Computed values

## PtAs<sub>2</sub> (platinum diarsenide) in #205, geometry: r2SCAN
HSE06 with spin-orbit coupling results
theoretical min. direct gap: 1.36 eV

## NaIn(TeO<sub>3</sub>)<sub>2</sub> in #61
r2SCANh results
volume per atom: 15.0 Å³ per atom
experiment: volume = 14.96 Å³/atom (298 K, diffraction)

## zinc-blende ZnSe in F-43m
HSE06+D3 results
theoretical band gap: 2.53 eV
experiment: band gap = 2.7 eV (bulk)

## zircon-type yttrium phosphate
r2SCAN+D3 results
a-axis lattice constant: 6.879 Å
lattice parameter c: 6.017 Å
experiment: a = 6.882, c = 6.018 Å (diffraction)

## D024 TiPd<sub>3</sub> in #194
MS2 results
a-axis lattice constant: 5.483 Å
lattice parameter c: 8.952 Å
experiment: a = 5.49, c = 8.98 Å (DO24)

## rock-salt TiC in Fm-3m
LAK results
B<sub>0</sub>: 261 GPa
experiment: bulk modulus = 242 GPa (NaCl structure, from elastic constants)

## AlSb (aluminum antimonide)
DFT-PBE results
remark: of the electrons alone, at long wavelengths
real part of the refractive index: 3.46
Δn: 0.000
experiment: refractive index = 3.4 (zincblende, at 785 nm)

## tetragonal Nb<sub>5</sub>Ge<sub>3</sub>
DFT-PBE results
magnetic moment per atom: 0.00 μB per atom

## DyNiSb in F-43m
vdW-DF3-opt2 results
a-axis lattice constant: 6.299 Å
experiment: a = 6.298 Å (powder)

## cohenite (iron carbide)
revTPSS results
a-axis lattice constant: 5.016 Å
b lattice parameter: 6.600 Å
lattice parameter c: 4.421 Å
experiment: a = 5.085, b = 6.736, c = 4.514 Å (20 K, diffraction, on the paper's own axes)

## SnF<sub>4</sub> (tin(IV) fluoride) in #139
BEEF-vdW results
a-axis lattice constant: 4.175 Å
lattice parameter c: 8.534 Å
experiment: a = 4.048, c = 7.93 Å (SnF4 type)

## CdSiO<sub>3</sub> (cadmium metasilicate) in #14
optB88-vdW results
formation enthalpy: -2.30 eV per atom
experiment: formation enthalpy = -1189 kJ/mol (monoclinic, 298 K)

## cubic perovskite potassium magnesium fluoride, structure relaxed with r2SCAN+D4
DFT-r2SCAN results
optical dielectric constant: 2.03
experiment: electronic permittivity = 1.85 (single crystal, infrared reflectivity at room temperature)

## α-tin monoxide in #129
LAK results
a-axis lattice constant: 3.851 Å
lattice parameter c: 5.571 Å
experiment: a = 3.799, c = 4.841 Å (tetragonal, PbO type, X-ray powder diffraction)

## pyrite-type zinc disulfide
revPBE+D3 results
volume per atom: 16.9 Å³ per atom

## alpha-V2O5 in Pmmn
DFT-HSE06 results
theoretical band gap: 3.73 eV
experiment: optical gap = 2.31 eV (powder, diffuse reflectance)

## B2 TiRu in #221
revPBE results
a-axis lattice constant: 3.096 Å
experiment: a = 3.07 Å (diffraction)

## α-thorium dicarbide in #15
r2SCAN-L results
formation enthalpy: -0.41 eV per atom
experiment: formation enthalpy = -117.2 kJ/mol (monoclinic, 298 K)

## CsCl-type cesium bromide in #221
DFT-PBE results
formation enthalpy: -1.77 eV per atom
experiment: formation enthalpy = -97.7 kcal/mol (298 K)

## cristobalite-type BPO4 in I-4
r2SCAN+D3 results
static relative permittivity: 4.8

## AlVTe<sub>2</sub>O<sub>8</sub> in #14
DFT-PBEsol results
a-axis lattice constant: 7.844 Å
b lattice parameter: 4.829 Å
lattice parameter c: 17.529 Å
lattice angle β: 113.02 degrees
experiment: a = 7.935 Å (298 K, X-ray diffraction, on the paper's own axes)

## CsSbS<sub>2</sub> in #14
HSE06, corrected for spin-orbit coupling results
theoretical band gap: 2.60 eV

## ZnSeO3 in Pbca
SCAN results
theoretical min. direct gap: 4.61 eV

## Na<sub>2</sub>ZnGe<sub>2</sub>Se<sub>6</sub> in #140, at the r2SCAN+rVV10 geometry
r2SCANh results
theoretical min. direct gap: 2.36 eV

## CsTmZnTe<sub>3</sub> in #63
AM05 results
a-axis lattice constant: 4.334 Å
b lattice parameter: 17.194 Å
lattice parameter c: 11.450 Å
experiment: a = 4.347, b = 16.712, c = 11.516 Å (153 K, diffraction, on the paper's own axes)

## D024 HfPd3 in P63/mmc
PET-OMATPES (a learned potential that was trained on r2SCAN), at its own relaxed structure and not DFT's results
volume per atom: 15.8 Å³ per atom
experiment: volume = 15.57 Å³/atom (diffraction)

## V<sub>6</sub>O<sub>13</sub> (hexavanadium tridecaoxide) in #12
r2SCAN+D3 results
formation enthalpy: -2.58 eV per atom
experiment: formation enthalpy = -4455 kJ/mol

## Eu (europium) in #229
r2SCAN0 results
remark: in its own antiferromagnetic order
magnetic moment per atom: 0.00 μB per atom

## cotunnite (lead chloride) in #62
DFT-HSE06 results
volume per atom: 27.7 Å³ per atom
experiment: volume = 25.91 Å³/atom (diffraction)

## AsSeI in #14
DFT-r2SCAN results
theoretical band gap: 1.75 eV

## AlOCl (aluminum oxychloride) in #59
DFT-r2SCAN results
a-axis lattice constant: 3.152 Å
lattice parameter c: 8.093 Å
experiment: a = 3.61, b = 3.62, c = 7.67 Å (diffraction, on the paper's own axes)

## CoP in Pnma
rev-vdW-DF2 results
volume per atom: 11.4 Å³ per atom
experiment: volume = 11.66 Å³/atom (diffraction)